compound & symmetry & system & expt. & functional & remark & result \\
\hline
LiMg6GaO8 & P4/mmm & -1% uniaxial strain along [110] & - & PBE & - & cell volume per atom 9.4 Å³ per atom \\
InBP2 & P-4m2 & +2% biaxial strain in the (001) plane & - & PBE & - & lowest optical phonon frequency at Γ (imaginary shown as negative) 119.4 cm-1 \\
FePb2TaS6 & Fm-3m & - & - & PBE & - & formation enthalpy -0.34 eV per atom \\
Cu3Au-type MnPd3 & - & - & MnPd3 (long-period Cu3Au-type superlattice, I4/mmm): ordered moment = 4.1 μB (powder, for Mn, neutron diffraction) & PBE & - & DOS within ~0.2 eV of EF 0.969 states/eV per atom; Fermi-surface average of vF 3.249 10⁵ m/s; spin polarization around the Fermi energy -13.21 %; largest single-site spin moment (m_max) 3.838 μ_B \\
tungsten phosphide & I41md & - & - & LDA & doubtful: differences from other cells or methods may come from unequal k-meshes, smearings or other settings & polycrystalline shear modulus in the Voigt-Reuss-Hill approximation 126.0 GPa; E_Hill 326.9 GPa; elastic constant C11 440.5 GPa; elastic constant C12 211.8 GPa; elastic constant C13 192.6 GPa; elastic constant C33 356.8 GPa \\
EuNi3Al6 & Pmmn & - & - & PBE+U & - & formation enthalpy -0.49 eV per atom \\
In2AlP2As & P3m1 & - & - & GFN1-xTB (tight binding) & without LO-TO splitting & highest optical phonon frequency at Γ 362 cm-1 \\
ordered Si0.375Ge0.625 & P-43m & - & - & PBEsol & - & cell volume per atom 21.8 Å³ per atom \\
MnS & P63/mmc & at 6 GPa & - & LDA & - & net spin moment 0.00 Bohr magnetons per atom \\
SrTiO3 & Amm2 & -1.5% uniaxial strain along [001] & - & r2SCAN & doubtful & E_strain 2.669 meV/atom; uniaxial tensile stress (negative in compression) -4.543 GPa \\
CrWN2 & P-3m1 & -1% uniaxial strain along [0001] & - & revTPSS & doubtful & DOS within ~0.2 eV of EF 0.641 states/eV per atom; Fermi-surface average of vF 4.523 10⁵ m/s \\
NbW & Pm-3m & - & - & r2SCAN & - & formation enthalpy -0.03 eV per atom \\
triiron silicide & Pm-3n & on the lattice of V3Si & unstrained Fe3Si (Fm-3m): band gap = 0 eV (metallic, no gap) & PW91 & - & computed bandgap 0.00 eV \\
NbSSe & - & 2D slab & - & PBEsol & - & lowest optical phonon frequency at Γ (imaginary shown as negative) 160.1 cm-1 \\
KTO & Pnma & - & KTaO3 (perovskite type, Pm-3m): density = 7.013 g/cm³ (X-ray cell volume) & r2SCAN & - & lattice parameter a 5.194 Å; unit cell dimension b 12.39 Å; lattice parameter c 4.730 Å; ρ 5.847 g/cc; mean distance to the closest neighbouring atom 2.067 Å; min. NN distance for Ta 1.922 Å \\
α-quartz silicon dioxide & P3221 & +2.4% biaxial strain in the (10-10) plane & unstrained SiO2 (P3221): volume = 12.56 Å³/atom (diffraction) & rigid-ion Morse (force field) & - & cell volume per atom 13.2 Å³ per atom \\
PbSi2 & I-4m2 & - & - & MACE-MPA-0 (machine-learned potential) & - & lowest optical phonon frequency at Γ (imaginary shown as negative) 48.92 cm-1 \\
ScIn2GaO6 & R3 & - & - & LDA & - & lattice parameter a 5.288 Å; lattice parameter c 14.09 Å; ρ 6.430 g/cc; mean distance to the closest neighbouring atom 2.014 Å; d_min(In–first shell) 2.091 Å; longest In bond length in the first coordination shell 2.258 Å \\
ZnNiCd2F8 & Immm & - & - & PET-OMat-S (machine-learned potential) & without LO-TO splitting & highest optical phonon frequency at Γ 469 cm-1 \\
Sc3YIn2Ga3N9 & P31m & - & - & SevenNet-0 (machine-learned potential) & - & cell volume per atom 11.7 Å³ per atom \\
δ-tungsten mononitride & - & - & formation enthalpy = -24.5 kJ/mol (δ, WC-type, 298 K) & AM05 & doubtful: it includes the strain energy of another functional's geometry & formation enthalpy -0.19 eV per atom \\
In4P2AsSb & P-4m2 & at 4 GPa & - & PBEsol & - & lattice parameter a 4.224 Å; lattice parameter c 11.91 Å; ρ 5.611 g/cc; mean distance to the closest neighbouring atom 2.556 Å; d_min(Sb–first shell) 2.713 Å; longest Sb bond length in the first coordination shell 2.713 Å \\
VSiC2 & P3m1 & - & - & PBE & - & ρ 3.861 g/cc; mean distance to the closest neighbouring atom 1.914 Å; lattice parameter a 3.114 Å; lattice parameter c 15.83 Å; average of the 4 shortest interatomic distances from the V site 1.965 Å \\
ordered CdSe0.75S0.25 & P-43m & - & - & HSE06 & - & computed bandgap 1.70 eV \\
zincblende aluminum antimonide & - & +3% biaxial strain in the (111) plane, other dimensions held & unstrained AlSb (F-43m): refractive index = 3.2 (298 K); unstrained AlSb (zincblende, F-43m): electronic permittivity = 10.24 (from refractive index) & PBEsol & doubtful & mean high-frequency relative permittivity 12.95; polarization-averaged long-wavelength refractive index 3.599 \\
InAlPSb & R3m & - & - & HSE06@PBE & - & computed bandgap 0.74 eV \\
Ga6AlP2As5 & Cm & - & - & PET-OMAD-S (machine-learned potential) & - & formation enthalpy -0.35 eV per atom \\
NbW3Si8 & Cmmm & - & - & MACE-MPA-0 (machine-learned potential) & - & lowest optical phonon frequency at Γ (imaginary shown as negative) 113.1 cm-1 \\
HgBa2CuO4 & P4/mmm & -1.5% biaxial strain in the (001) plane & - & MACE-MPA-0 (machine-learned potential) & - & E_strain 4.097 meV/atom; average in-plane normal stress (+ tensile, − compressive) -2.354 GPa \\
CaGaGeH & P3m1 & +1% biaxial strain in the (0001) plane & - & HSE06@PBE & - & computed Eg^dir 1.145 eV \\
Be3CoO4 & Amm2 & - & - & PBE & not the ground state & largest single-site spin moment (m_max) 2.490 μ_B \\
ordered Ge0.3125Si0.6875 & Pm & -1% biaxial strain in the (001) plane & - & r2SCAN & - & hole effective mass (harmonic mean over directions) 0.181 m_0; E_strain 2.943 meV/atom; average in-plane normal stress (+ tensile, − compressive) -2.243 GPa \\